DFT results

## Ga5PAs4 (#44)
HSE results
calculated smallest direct gap: 1.628 eV
lab value: Ga5PAs4 (alloy, F-43m): band gap = 1.62 eV (300 K)

## CuNbO3 (#12), (100) plane strained biaxially by +3%, remaining dimensions unchanged
HSE results
calculated smallest direct gap: 2.436 eV
energy relative to the unstrained cell: 17.26 meV/atom
mean in-plane stress, positive in tension: 6.376 GPa
lab value: unstrained CuNbO3 (C2/m): smallest direct gap = 2.09 eV (powder, diffuse reflectance)

## Cd3ZnS2Te2 (#156), under 3 GPa
r²SCANh results
calculated smallest direct gap: 1.107 eV

## Cs3Rb5Te4 (#6)
HISS+SOC results
calculated smallest direct gap: 2.537 eV

## α-As2Te3 (C2/m)
HSE06+D3 results
calculated smallest direct gap: 0.851 eV
lab value: band gap = 1.0 eV (monoclinic, 0 K)

## Ga2Al2PSb3 (#25)
HSE results
calculated smallest direct gap: 0.924 eV

## PdPbF6 (#148), -1% equibiaxial strain in (0001)
GW (G0W0 from HSE06) results
calculated smallest direct gap: 5.643 eV

## Cd2MgSeTe2 (#8)
HSE results
calculated smallest direct gap: 1.914 eV

## Ga2BiAsO8 (#65)
revPBE0 results
calculated smallest direct gap: 2.149 eV

## In4PAsSb2 (Pmm2), at 1.5 GPa
r²SCAN+D3(BJ) results
calculated smallest direct gap: 0.256 eV

## Na2GaI3 (Immm)
SCAN results
calculated smallest direct gap: 2.941 eV

## LiS2 (#14)
LDA results
calculated smallest direct gap: 0.605 eV